Simulation summary

1. cesium lithium rhodium fluoride Cs2LiRhF6 in P-3m1, +2% [11-20] uniaxial strain: DD-r²SCANH calculated smallest direct gap 7.849 eV
2. Ca2SiTe4 in Imma, Imma order with 62% unlike pairs: HSE06 (remark: doubtful: it includes the strain energy of another functional's geometry) formation energy -0.6 eV/atom
3. Mg2ZrTiO6 in R3, +2.4% biaxial strain in the (11-20) plane, other dimensions held: PBEsol calculated smallest direct gap 3.503 eV
4. C1 O2 in Fm-3m: HISS calculated band gap 0.0 eV
5. brookite TiO2 in Pbca, +0.75% [100] uniaxial strain: GFN1-xTB (tight binding) hole mass (harmonic mean over directions) 3.135 m_e, energy relative to the unstrained cell 0.271 meV/atom, uniaxial stress, positive in tension 1.090 GPa [lab value: unstrained TiO2 (anatase, I41/amd): hole mass = 0.8 m_e (298 K)]
6. intermetallic V3Ni2 in C2/c: r2SCAN calculated band gap 0.0 eV
7. intermetallic Mo3Fe in Pm-3n: r²SCAN+rVV10 (remark: doubtful) spin polarisation near the Fermi level 5.51 %
8. tantalum titanium tungsten carbide Ta3TiW2C3 in P3m1: RPA@r²SCAN formation energy -0.5 eV/atom
9. C6H18N8O6S2 in P-1, -3.6% biaxial strain in the (001) plane: SevenNet-0+D3(BJ) (machine-learned potential) energy relative to the unstrained cell 1.855 meV/atom, mean in-plane stress, positive in tension -0.940 GPa
10. B2 MgY in Pm-3m: r2SCAN volume 28 Å³/atom [lab value: volume = 27.65 Å³/atom (diffraction)]
11. MnCr2GeS6 in R3, R3 order with 75% unlike pairs: r2SCAN magnetic moment 1.1 μB/atom
12. C1 Si10 Sn5 in P3m1: r2SCAN volume 23 Å³/atom
13. gamma-MgH2, +1.6% [010] uniaxial strain: HSE06 calculated smallest direct gap 5.017 eV, hole mass (harmonic mean over directions) 1.134 m_e, energy relative to the unstrained cell 0.542 meV/atom, uniaxial stress, positive in tension 1.205 GPa
14. magnesium scandium oxide MgSc2O in R-3m: r2SCAN elastic constant C13 36.98 GPa, elastic constant C33 155.0 GPa, elastic constant C44 32.32 GPa, Poisson's ratio (Hill average) 0.275, longitudinal speed of sound in a polycrystal 6.649 km/s, transverse speed of sound in a polycrystal 3.704 km/s
15. zinc cadmium sulfide ZnCdS4 in P21/c: HSE06 calculated smallest direct gap 2.822 eV
16. lanthanum nickel indium germanide La2NiIn4Ge2 in I4/mmm: vdW-DF-cx (remark: doubtful: it includes the strain energy of another functional's geometry) formation energy -0.5 eV/atom